First-principles data

BaSnGe (P212121) was studied in r2SCAN, where its enthalpy of formation equals -0.62 eV/atom.

Within r²SCAN+rVV10, W$_{3}$Ta$_{2}$Ge$_{2}$Si$_{8}$ (I4/mmm, tetragonal) is found to have an enthalpy of formation of -0.31 eV/atom.

Within r2SCAN, Zr$_{12}$Mg$_{4}$C$_{3}$N$_{13}$ (R-3m, rhombohedral) is found to have an enthalpy of formation of -1.65 eV/atom.

Within r2SCAN, PtSnO4 (I41md) is found to have an enthalpy of formation of -1.23 eV/atom.

Within r2SCAN, Be$_{10}$Mn$_{4}$LuSiAs$_{9}$ (Cm, monoclinic) is found to have an enthalpy of formation of -0.30 eV/atom.

Al$_{4}$NiMo (F222, orthorhombic) was studied in r2SCAN, where its enthalpy of formation equals -0.37 eV/atom.

BeHfSi (Pmmm, orthorhombic) was studied in optB86b-vdW, where its enthalpy of formation equals -0.56 eV/atom.

MgAg2SiPo4 (I-4) was studied in r2SCAN, where its enthalpy of formation equals -0.12 eV/atom.

Cu₂SrSiTe₄ (I4̄2m) was studied in r²SCAN+rVV10, where its enthalpy of formation equals -0.48 eV/atom.

ZnGeN2 (Pna21) was studied in r2SCAN, where its enthalpy of formation equals -0.32 eV/atom.

LiNi4O5 (C2/m) was studied in r2SCAN, where its enthalpy of formation equals -1.32 eV/atom.

Within HSE06, monoclinic WCaSr$_{2}$O$_{6}$ is found to have an enthalpy of formation of -2.84 eV/atom.

Within r2SCAN, Na6Ti7O14 (R-3) is found to have an enthalpy of formation of -2.80 eV/atom.

Tb4FeCr3O12 (P-1) was studied in r²SCAN+rVV10, where its enthalpy of formation equals -3.20 eV/atom.

As measured, LaN (Fm-3m) has a formation enthalpy of -303.3 kJ/mol, or -1.572 eV/atom (298 K, Barin thermochemical tables). Within r2SCAN, rock-salt LaN (Fm-3m) is found to have an enthalpy of formation of -1.52 eV/atom.

Within r²SCAN+rVV10, Ba2AuAs (Cmcm) is found to have an enthalpy of formation of -1.01 eV/atom.